DFT results

Formula; Symmetry; Case; expt.; Theory; Remark; Result
Cd₂MgS₆Zn₃; P3m1; neutral cadmium vacancy defect (site 1 of 2), 48 atoms per supercell, pure elements as reference; -; GGA-PBEsol; doubtful; formation energy 3.49 eV
Se₄TeV; C2/m; bismuth on the tellurium site, 1 out of 6; -; r²SCAN; doubtful: it includes the strain energy of another functional's geometry; substitution energy -0.41 eV
Ir₂Lu₂O₇ pyrochlore; -; sulfur on the oxygen site (next to 4 Lu), 1 out of 28; -; vdW-DF; -; density of states within about 0.4 eV of the Fermi level 0.433 states/eV per atom
Ag5Al3; C2/m; neutral Ag vacancy (site 3 of 3), 24-atom cell, Ag-rich; -; PET-OMat-S (machine-learned potential); -; formation energy 0.70 eV
MgZn2Se3; I-4m2; -; -; PET-OMat-S (machine-learned potential); -; "shear modulus (Hill average) 22.89 GPa; Young's modulus (Hill average) 59.83 GPa; elastic constant C11 89.02 GPa; elastic constant C12 23.70 GPa; elastic constant C13 41.90 GPa; elastic constant C33 72.25 GPa"
AuInNiSn; P3m1; neutral tin self-interstitial, 36 atoms per supercell, pure elements as reference; -; r²SCAN; -; formation energy 1.21 eV
AlB2-type CrB2; P6/mmm; Al substituting for Cr, 12.5% Al; -; PBEsol+DMFT; -; "largest lasting moment of a d shell in the paramagnet 1.185 μB; largest instantaneous moment of a d shell 2.198 μB"
Au₄Mg₆Sr; P6̄m2; neutral antisite magnesium on the gold sublattice (9-fold site), 33 atoms per supercell, pure elements as reference; -; r²SCAN; -; formation energy 2.65 eV
HfMo₃S₄Se₂Te₂; Cm; -; -; r²SCAN; -; formation energy -0.84 eV per atom
strontium stannate; Imma; germanium on the tin site, 1 out of 6; -; AM05; doubtful: it includes the strain energy of another functional's geometry; substitution energy 0.43 eV
KScSe₂; R3̄m; neutral selenium self-interstitial, 28-atom supercell; -; r²SCAN; -; largest shift of a host atom 1.140 Å
zirconium germanate; I4₁/amd; -; ZrGeO4 (I41/a): volume = 10.41 Å³/atom (diffraction); r²SCAN; -; volume 11.8 Å³ per atom
As₂Si₂TaV; P4mm; zirconium on the vanadium site, 1 out of 4; -; GGA-PBEsol; -; "lattice constant a 3.450 Å; lattice constant c 7.747 Å; mean distance from the doped site to its 9 nearest neighbours 2.683 Å; change in volume per atom 3.052 %"
CTaZr; -; thin film exposing the (110) face, ca. 9 Å thick, in the ordered crystal's own setting, outermost C sites occupied by B; -; r²SCAN; -; computed band gap 0.00 eV
Rh₂Ti₂Y; I4/mmm; -; -; GGA-PBEsol; -; lowest optical phonon at the zone centre (negative if imaginary) 104.9 cm⁻¹
In₇Se₈V; Cm; long dopant–dopant distance; -; rVV10; -; computed gap between filled and empty levels 0.108 eV
S₄Se₂Sn₃; -; free-standing 2D crystal; -; r²SCAN; -; "lattice constant a 6.452 Å; height between the outermost atoms 3.051 Å"
MgNa₂Se₄Sn(100) slab; I4̄; 13.8-Å-thick slab; -; LDA; -; ionization potential 5.73 eV
AuCoO₂; P6₃/mmc; zinc on the cobalt site, 1 out of 8; -; HSE; doubtful; "computed widest gap near the Fermi level 1.232 eV; net spin moment of the cell 0.000 μB; largest spin moment on one atom 0.000 μB"
B₃FeW₃; Cmcm; -; -; r2SCAN+SOC; -; density of states within about 0.4 eV of the Fermi level 0.490 states/eV per atom
Ag₂GeS₂Te(010) slab; Imm2; 17.8-Å-thick slab; -; r2SCAN+D3(BJ); -; computed band gap 0.51 eV
SeTeY₂(110) slab; P4mm; 5.8-Å-thick slab; -; r²SCAN; doubtful; work function 3.12 eV
As₆P₉S₃Sc₁₆Zr₂; P1; long dopant–dopant distance; -; GGA-PBEsol; -; density of states within about 0.4 eV of the Fermi level 0.275 states/eV per atom
MoTe₄W; -; free-standing 2D crystal; -; r²SCAN; -; ionization potential 4.95 eV